Simulation summary

We ran Boltzmann equation in r2SCAN on Mg2ZnO3 in P-3m1 and found that its fractional contribution of intermode tunnelling to κ$_{ph}$ at T = 300 K from the phonon Boltzmann equation in r2SCAN is 3.97 %, its r2SCAN Boltzmann-transport lattice thermal conductivity anisotropy (highest/lowest direction) at 300 K is 1.60, its smallest principal value of the lattice thermal conductivity tensor at 300 K from the Boltzmann transport equation with r²SCAN is 8.92 W/(m·K), its mean phonon Γ/ω at 300 K (r2SCAN BTE) is 1.92 % and its r²SCAN-calculated mean κ$_{ph}$ at 300 K is 12.5 W/(m·K). When Sc$_{3}$GeS$_{2}$ in Immm is calculated with r2SCAN with the coupling to phonons, the r2SCAN electronic specific heat coefficient γ, including any spin-orbit correction is 5.02 mJ/(mol K²). We ran DFT-r2SCAN on Tl$_{2}$Pd$_{3}$Se$_{4}$ in Fmmm and found that its E$_{form}$ is -0.4 eV atom⁻¹. We ran Boltzmann equation in r2SCAN+U, with Gd's mass set to 56.5 on Gd$_{2}$TiO$_{5}$ in Pnma (temperature: 300, mass of: Gd, mass: 56.5) (remark: without scattering by spins) and found that its orientation-averaged phonon thermal conductivity at 300 K from the Boltzmann transport equation using r²SCAN+U and a modified mass for one element is 8.02 W/(m·K), its maximum directional κ$_{lat}$ at T = 300 K from the phonon BTE with r²SCAN+U force constants and an artificial mass for one element is 11.61 W/(m·K), its lattice thermal conductivity along the least conductive direction at 300 K (BTE, r2SCAN+U, atomic mass of one element modified) is 6.16 W/(m·K), its ratio of κ$_{ph}$ in the most conductive direction to that in the least conductive at 300 K with one element assigned a different mass (BTE, r2SCAN with Hubbard U) is 1.89, its directionally averaged lattice thermal conductivity of the isotopically pure crystal at 300 K from the Boltzmann transport equation using r²SCAN+U, with an altered atomic mass for one element is 8.07 W/(m·K) and its a-axis phonon thermal conductivity κ$_{ph}$ at T = 300 K (Boltzmann transport, r2SCAN with Hubbard U, one element's mass artificially changed) is 6.16 W/(m·K). When NaLiO2 in P63/mmc is calculated with r2SCANh, the total (electronic + ionic) dielectric constant is 6. We ran r2SCAN+rVV10 on RbKSn2O3 in R-3m and found that its total magnetic moment per atom is 0.0 μ_B/atom. When Zn$_{4}$CoO$_{5}$ in P3m1 is calculated with r2SCAN+U, the G-modulus is 40 GPa and the modulus of elasticity is 111 GPa. We ran DFT-r2SCAN on ScAg$_{4}$ in I4/m and found that its total magnetic moment per atom is 0.0 μ_B/atom. When a (100) slab of Hf$_{2}$Ni$_{3}$As$_{3}$ in Pnma (NSP calculation) is calculated with DFT-r2SCAN, the workfunction is 3.9 eV. When monoclinic Gd$_{2}$MoO$_{6}$ is calculated with HSE06 with spin-orbit coupling where it matters, over all directions (remark: without spin-orbit coupling), the CBM effective mass is 10.57 m0. When Lu$_{2}$C in R$\bar{3}$m is calculated with vdW-DF-cx, the calculated density is 10.01 g/cm³, the decomposition energy ΔE$_{d}$ (compound minus competing phases) is -55 meV/atom and the DOS at the Fermi level is 0.84 per eV per atom. We ran G₀W₀@r2SCAN on M'-LuTaO$_{4}$ and found that its G0W0 Fermi surface complexity factor for electrons is 2.1, its G0W0 electron effective mass along the lightest direction is 1.40 m0, its m$_{e}$* (G0W0, heaviest direction) is 3.39 m0, its assured Fermi surface complexity factor for electrons from G0W0 is 2.1 and its assured G0W0 electron DOS effective mass is 3.74 m0. When Cd5OS4 in I-4m2 is calculated with Boltzmann equation in r2SCAN, the fractional contribution of intermode tunnelling to κ$_{ph}$ at T = 300 K from the phonon Boltzmann equation in r2SCAN is 2.04 %, the r2SCAN Boltzmann-transport lattice thermal conductivity anisotropy (highest/lowest direction) at 300 K is 1.54, the smallest principal value of the lattice thermal conductivity tensor at 300 K from the Boltzmann transport equation with r²SCAN is 4.33 W/(m·K), the mean phonon Γ/ω at 300 K (r2SCAN BTE) is 1.27 % and the r²SCAN-calculated mean κ$_{ph}$ at 300 K is 5.89 W/(m·K). We ran DFT-r2SCAN on Y$_{2}$AgS in P2$_{1}$/m (NSP calculation) and found that its calculated density is 5.58 g/cm³, its E$_{coh}$ is 4.73 eV atom⁻¹ and its DOS at the Fermi level is 0.649 per eV per atom. When a (111) slab of α-ZnSO$_{4}$ is calculated with DFT-r2SCAN, the γ$_{surf}$ is 0.6 J m⁻². We ran r2SCAN+rVV10 on a (110) slab of Ga$_{4}$SiSb$_{2}$Te in I$\bar{4}$2m and found that its γ$_{surf}$ is 0.7 J m⁻². When MgAl$_{2}$GeN$_{4}$ in Pmn2$_{1}$ is calculated with DFT-r2SCAN, the CB to CB+1 separation ΔE at the CBM k-point is 2.12 eV, the minimum energy spacing between the highest and second-highest valence bands near the band edge is 0.05 eV, the minimum eigenvalue of the hole effective-mass tensor is 0.49 m0, the maximum eigenvalue of the hole effective-mass tensor is 4.17 m0, the energy separation between the VBM and the opposite-spin valence band edge is 0.00 eV and the VB1–VB2 splitting at the VBM is 0.14 eV. When FeB-type YPt is calculated with time-dependent r2SCAN, the energy loss at the strongest EEL peak by time-dependent density functional theory is 14.1 eV. When a (010) slab of TiAsTe in Immm is calculated with DFT-r2SCAN, the γ$_{surf}$ is 0.5 J m⁻². When RbLaS4 in P4/nbm is calculated with DFT-HSE06, the calculated bandgap is 2.3 eV. When (NH$_{4}$)$_{2}$HgCl$_{4}$ in Cmce is calculated with HSE06+D3, the calculated bandgap is 3.1 eV. We ran r2SCAN+rVV10 on LiV$_{3}$O$_{8}$ in P2$_{1}$/m and found that its average volume per atom is 11 Å³/atom. As measured, it has a volume of 11.48 Å³/atom (diffraction). When scheelite-type BaMoO$_{4}$ in I4$_{1}$/a is calculated with r2SCANh (remark: without LO-TO splitting), the maximum zone-center phonon frequency (no LO-TO splitting) is 928 cm-1. When it is measured, the highest zone-centre phonon is 892 cm⁻¹ (spontaneous Raman). We ran DFT-r2SCAN on MgAl$_{2}$S$_{4}$ in Pnma and found that its total magnetic moment per atom is 0.0 μ_B/atom. We ran Meep, on r2SCAN with the gap of HSE06 on Ba$_{3}$TaAs$_{3}$O in Pnma and found that its wire grid polarizer contrast ratio at 365 nm is 15.4 dB and its transmittance of the wire-grid polariser at a wavelength of 365 nm is 72 %. We ran DFT-r2SCAN on K$_{2}$SnBi in Pbcm and found that its E$_{form}$ is -0.5 eV atom⁻¹. When a (10$\bar{1}$7) slab of InSn$_{4}$Te$_{5}$ in R$\bar{3}$m is calculated with r2SCAN+rVV10, the γ$_{surf}$ is 0.4 J m⁻². When the (2-10) surface of Ga5GeAs3Te in P1 is calculated with r2SCAN+rVV10, the γ$_{surf}$ is 0.8 J m⁻². When ZnGa$_{3}$ON$_{3}$ in Pmn2$_{1}$ is calculated with DFT-r2SCAN (remark: without LO-TO splitting), the maximum zone-center phonon frequency (no LO-TO splitting) is 700 cm-1. We ran r2SCAN+rVV10 on a (100) slab of SnTe$_{3}$ in P2$_{1}$/m and found that its γ$_{surf}$ is 0.3 J m⁻². We ran HSE06, with r2SCAN's spin-orbit correction on SnSiSe$_{3}$ in C2/m and found that its calculated energy gap of the photodiode's absorbing layer is 1.43 eV. When KCdAs in P4/nmm is calculated with DFT-r2SCAN, the calculated density is 4.55 g/cm³, the decomposition energy ΔE$_{d}$ (compound minus competing phases) is -102 meV/atom and the E$_{coh}$ is 2.16 eV atom⁻¹.